formula, symmetry, system, lab value, method, average volume per atom [Å3/atom]
molybdenum iridium platinum silicide Mo₃IrPt₂Si₃, No. 156, -, -, PET-OMat-S (machine-learned potential), 17.1
Mg₅LaY₄ intermetallic, No. 123, -0.5% [100] uniaxial strain, -, GGA-PBE, 28.1
TaW₂Mo intermetallic, No. 10, -, -, r²SCAN, 16.2
Li2AuBi, F-43m, -, volume 18.38 Å³/atom (diffraction), r²SCAN, 19.2
LiGaO₂ (lithium gallium oxide), No. 123, -0.8% [001] uniaxial strain, unstrained LiGaO2 (Pna21): volume 10.75 Å³/atom (diffraction), SevenNet-l3i5+D3(BJ) (machine-learned potential), 8.4
MgSiO3, Pbcn, +2.4% biaxial strain in the (001) plane, "unstrained MgSiO3 (Pbcn): volume 10.76 Å³/atom (298 K, diffraction)", PET-OMAD-S+D3(BJ) (machine-learned potential), 11.0
lithium iron cobalt oxide Li₃FeCo₂O₆, No. 12, -, -, PBE+U, 8.6
Pt₂AuAg intermetallic, No. 12, -, -, PET-OMat-S (machine-learned potential), 16.5
tungsten hafnium silicide W₅HfSi₉, No. 42, -, -, PET-OMat-S (machine-learned potential), 14.4
SnSi₃C₂Ge₂, No. 8, -, -, GGA-PBEsol, 15.9
AgInAsCl, P3m1, -2% biaxial strain in the (0001) plane, -, BLYP, 30.4
Ru₂MoNi intermetallic, No. 10, -, -, GGA-PBEsol, 13.3